Computed values

Calculations on the manganese sulfide MnS$_2$ [No. 227] with DFT (PBE) yield a volume of 18.5 Å³/atom. When MnS2 (Pa-3) is measured, the volume is 18.76 Å³/atom (diffraction). With PBE+D3(BJ), we obtain for GaTaAs$_2$Br$_2$ [No. 6] a lattice constant a of 5.853 Å, a lattice constant b of 3.597 Å, a lattice constant c of 6.556 Å, a density of 6.764 g/cm³, a mean distance to the nearest neighbour of 2.594 Å and a β of the conventional cell of 94.70 °. With GW (G0W0@PBE), we obtain for zinc blende CuBr a calculated band gap of 1.28 eV. Experiment gives it a band gap of 2.94 eV (cubic, 300 K, direct). Calculations on CsLiH$_2$O$_2$ [No. 6] with DFT (PBEsol) yield a mean distance from the Cs site to its 14 nearest neighbours of 3.187 Å. Calculations on GeSiO4 [I41md] (+0.75% uniaxial strain along [001]) with rigid-ion Morse (force field) yield a volume of 8.9 Å³/atom. Calculations on TaSbI [No. 156] with rev-vdW-DF2 yield a density of states within about 0.2 eV of the Fermi level of 0.723 states/eV per atom and a mean Fermi velocity of 4.147 10⁵ m/s. With DFT (PBE), we obtain for the W-Mo-Co compound WMoCo$_6$ [No. 187] (+1.5% uniaxial strain parallel to [11$\bar{2}$0]) a lattice constant a of 5.104 Å, a lattice constant c of 4.074 Å, a density of 11.33 g/cm³, a mean distance to the nearest neighbour of 2.497 Å, a shortest distance from Co to its first shell of neighbours of 2.476 Å and a longest distance from Co to its first shell of neighbours of 2.674 Å. Calculations on ScSb3Se3Te3 [Cm] with DFT (LDA) (remark: doubtful) yield a mean electron mass of 0.23 m_e. With MACE-MPA-0+D3(BJ) (machine-learned potential), we obtain for t-HfO$_2$ (at 15 GPa) a volume of 10.3 Å³/atom. Experiment gives HfO2 (P21/c) at ambient pressure a volume of 11.53 Å³/atom (diffraction). With PET-OMat-S (machine-learned potential), we obtain for the Ta-Nb-Co compound TaNbCo$_6$ [No. 187] (-0.75% uniaxial strain parallel to [11$\bar{2}$0]) an energy relative to the unstrained cell of 0.597 meV/atom and a uniaxial stress, positive in tension of -2.113 GPa. Calculations on ZnAl$_2$O$_4$ spinel (-1.2% (001) biaxial strain) with rSCAN yield a mean electron mass of 0.37 m_e. With DFT (PBEsol), we obtain for Cu3PSb [Pmm2] (on the lattice of Cu3PAs) a calculated band gap of 0.00 eV. With rev-vdW-DF2, we obtain for MgPbGe$_2$N$_4$ [No. 8] (at 2 GPa) a mean electron mass of 0.56 m_e. Calculations on the cadmium zirconium titanium oxide Cd$_2$ZrTiO$_6$ [No. 146] with DFT (LDA) yield a calculated band gap of 2.14 eV. With PET-OMAD-S (machine-learned potential), we obtain for Hf$_2$Zr$_2$CN$_3$ [No. 44] a bulk modulus of 242 GPa. Calculations on the indium sulfide InS [No. 62] with DFT (PBE) yield a volume of 24.2 Å³/atom. In the lab, it shows a volume of 23.28 Å³/atom (diffraction). Calculations on In2Al4N5P [P3m1] (+1% biaxial strain in the (0001) plane) with DFT (PBEsol) yield a volume of 13.6 Å³/atom. With GFN1-xTB (tight binding), we obtain for WMo2S6 [Cm] a volume of 17.3 Å³/atom. With PET-OMat-S+D3(BJ) (machine-learned potential), we obtain for In2Ga4AlP7 [Imm2] a lowest optical phonon at the zone centre (negative if imaginary) of 48.91 cm⁻¹. With PET-OMat-S (machine-learned potential), we obtain for CSi5 [P3m1] a volume of 16.9 Å³/atom. With DFT (LDA), we obtain for PbSi$_7$C$_8$ [No. 156] (+1.5% [0001] uniaxial strain, lateral dimensions fixed) a mean distance to the nearest neighbour of 1.906 Å, a shortest distance from Si to its first shell of neighbours of 1.837 Å and a longest distance from Si to its first shell of neighbours of 1.919 Å. With DFT (LDA), we obtain for MoSeTe [No. 156] (+3% [11$\bar{2}$0]/[0001] shear strain) an energy relative to the unstrained cell of 1.157 meV/atom and a shear stress of 0.528 GPa. Calculations on Al3P2As [P3m1] (-2.4% biaxial strain in the (0001) plane) with MACE-MPA-0 (machine-learned potential) yield an energy relative to the unstrained cell of 14.79 meV/atom and a mean in-plane stress, positive in tension of -4.695 GPa. With DFT (r2SCAN), we obtain for HfTiZr2O8 [P-1] (+3% biaxial strain in the (001) plane) a longest distance from O to its first shell of neighbours of 2.153 Å and a strain normal to the (001) plane of -2.277 %. With DFT (PBE), we obtain for Ni$_5$Zn$_2$B$_2$As [No. 127] a largest spin moment on one atom of 0.000 μB. With DFT (PBE), we obtain for TiNbSiGe [No. 47] (+3% [001] uniaxial strain, lateral dimensions fixed) a calculated band gap of 0.00 eV. Calculations on an isolated sheet of molybdenum selenide MoSe$_2$ (uniaxial strain of -1.2% in the sheet plane, transverse to the shortest primitive vector) with HSE06@PBE yield an ionization energy of 5.39 eV. With DFT (PBE), we obtain for Zn$_2$SnSe$_2$Te [No. 156] (at 1.5 GPa) a density of 5.608 g/cm³, a mean distance to the nearest neighbour of 2.600 Å and a mean distance from the Zn site to its 6 nearest neighbours of 2.993 Å. Calculations on Ga$_4$AlP$_2$Sb$_3$ [No. 160] with DFT (PBEsol) yield a density of 4.821 g/cm³, a mean distance to the nearest neighbour of 2.475 Å, a lattice constant a of 4.142 Å, a lattice constant c of 50.99 Å and a mean distance from the P site to its 4 nearest neighbours of 2.451 Å. Calculations on B3 AlSb with LAK (remark: without LO-TO splitting) yield a top optical phonon of 317 cm-1. Experiment gives AlSb (F-43m) a highest zone-centre phonon of 319 cm⁻¹ (infrared reststrahlen reflectivity). Calculations on Cd$_3$Hg$_2$S$_3$Se$_2$ [No. 160] with PBEsol+D3 yield an elastic constant C44 of 11.76 GPa, a Poisson's ratio (Hill average) of 0.410, a longitudinal speed of sound in a polycrystal of 3.730 km/s, a transverse speed of sound in a polycrystal of 1.455 km/s and an elastic Debye temperature of 167.4 K. Calculations on the indium gallium nitride InGa$_2$N$_3$ [No. 119] (-2% (001) biaxial strain) with GFN1-xTB (tight binding) yield a volume of 13.9 Å³/atom.